Computed values

CdZnCuTi in Pmmm (keeping the TiCuZnAl lattice) was studied in rSCAN, where its D(E) averaged from about 0.2 eV below to about 0.2 eV above EF equals 0.998 states/eV per atom and its average electron speed at the Fermi level equals 3.281 10⁵ m/s.
Within LDA, ZnInMg₅ in P4/mmm (remark: doubtful: the k-mesh, or the interpolation on it, may be too coarse) is found to have a D(E) averaged from about 0.2 eV below to about 0.2 eV above EF of 0.415 states/eV per atom.
Within r²SCAN+D3(BJ), Pd₂LaCaAs₂ in P3̄m1 (under uniaxial strain of +3.6% in the [112̄0] direction, other dimensions fixed) is found to have a D(E) averaged from about 0.2 eV below to about 0.2 eV above EF of 0.316 states/eV per atom, an elastic strain energy of 14.04 meV per atom and a uniaxial stress (+ tensile, − compressive) of 5.879 GPa.
Within BEEF-vdW, W3MoC4 in Pmm2 is found to have a D(E) averaged from about 0.2 eV below to about 0.2 eV above EF of 0.172 states/eV per atom.
Within OFR2, Ga₂AlPBi₂ in I4̄m2 is found to have a D(E) averaged from about 0.2 eV below to about 0.2 eV above EF of 0.030 states/eV per atom.
Ge₄C in R3m was studied in LDA, where its D(E) averaged from about 0.2 eV below to about 0.2 eV above EF equals 0.101 states/eV per atom.
Within r²SCAN+D3(BJ)+SOC, Mg₄SrBa in Imm2 (keeping the BaSrAl₄ lattice) is found to have a D(E) averaged from about 0.2 eV below to about 0.2 eV above EF of 0.690 states/eV per atom.
ScS in P63/mmc was studied in MS-B86bl, where its D(E) averaged from about 0.2 eV below to about 0.2 eV above EF equals 0.559 states/eV per atom and its average electron speed at the Fermi level equals 4.258 10⁵ m/s.
Ga₂PdPtTi₂ in P6̄m2 (pressure: 16 GPa) was studied in WC, where its D(E) averaged from about 0.2 eV below to about 0.2 eV above EF equals 0.571 states/eV per atom.
Within BEEF-vdW, Pt₃SrP in I4mm is found to have a D(E) averaged from about 0.2 eV below to about 0.2 eV above EF of 0.765 states/eV per atom.
In₂NaKSi₂ in P4mm was studied in r²SCAN (remark: doubtful), where its D(E) averaged from about 0.2 eV below to about 0.2 eV above EF equals 0.169 states/eV per atom.
ScIrGa2 in Cmcm (+1.5% uniaxial strain along [010]) was studied in vdW-DF2, where its D(E) averaged from about 0.2 eV below to about 0.2 eV above EF equals 0.702 states/eV per atom, its elastic strain energy equals 1.102 meV per atom and its uniaxial stress (+ tensile, − compressive) equals 1.124 GPa.
Within r²SCAN, CaAg₄P₂ in R3̄m is found to have a D(E) averaged from about 0.2 eV below to about 0.2 eV above EF of 0.074 states/eV per atom.
TaTiWMo in F-43m was studied in mBEEF, where its D(E) averaged from about 0.2 eV below to about 0.2 eV above EF equals 1.116 states/eV per atom and its average electron speed at the Fermi level equals 5.371 10⁵ m/s.
Within TM, Pd₅Mg in P6̄2m (keeping the RuPd₅ lattice) is found to have a D(E) averaged from about 0.2 eV below to about 0.2 eV above EF of 1.242 states/eV per atom.
AuNiRh₄ in P4/mmm was studied in LDA, where its D(E) averaged from about 0.2 eV below to about 0.2 eV above EF equals 1.600 states/eV per atom.
Within SCAN+rVV10, TaGa2Al in I-4m2 is found to have a D(E) averaged from about 0.2 eV below to about 0.2 eV above EF of 0.130 states/eV per atom.
Within AM05, MoAs₂ in C2/m (sheared by +2.25% between the [001] and [010] axes) is found to have a D(E) averaged from about 0.2 eV below to about 0.2 eV above EF of 0.359 states/eV per atom.
Within r²SCAN, Zr2AlIn in I4/mmm (on the lattice of Zr2ZnIn) is found to have a D(E) averaged from about 0.2 eV below to about 0.2 eV above EF of 0.626 states/eV per atom, an average electron speed at the Fermi level of 4.836 10⁵ m/s, an isotropically averaged Drude plasma energy of 4.785 eV, a ħω_p,ab of 5.271 eV, an intraband plasma frequency ωp (E ∥ c) of 3.623 eV and an orientation-averaged ρλ product of 11.63 10⁻¹⁶ Ω m².
hexagonal Mn3Sn in P63/mmc was studied in LDA, where its D(E) averaged from about 0.2 eV below to about 0.2 eV above EF equals 1.407 states/eV per atom, its electron spin polarization in an energy window around EF equals 69.22 % and its maximum site-projected spin moment equals 1.314 μB. In the lab, it shows an ordered moment of 2.54 μB (single crystal, for Mn, single-crystal neutron diffraction at 300 K).
Within PBEsol, SnRu₄N₂O in P6̄m2 is found to have a D(E) averaged from about 0.2 eV below to about 0.2 eV above EF of 0.970 states/eV per atom.
Ba2SrCaCu in P4/mmm was studied in vdW-DF-cx, where its D(E) averaged from about 0.2 eV below to about 0.2 eV above EF equals 0.777 states/eV per atom.
Within HSE06, Cu₂HfSc₃ in P4/mmm is found to have a D(E) averaged from about 0.2 eV below to about 0.2 eV above EF of 0.664 states/eV per atom.
Within PBEsol, TiTaC in P31m is found to have a D(E) averaged from about 0.2 eV below to about 0.2 eV above EF of 0.709 states/eV per atom, a shear modulus (VRH average) of 102.5 GPa, a Young's modulus (Voigt–Reuss–Hill average) of 268.1 GPa, a single-crystal elastic constant C11 of 372.6 GPa, a single-crystal elastic constant C12 of 170.2 GPa and a single-crystal elastic constant C13 of 160.0 GPa.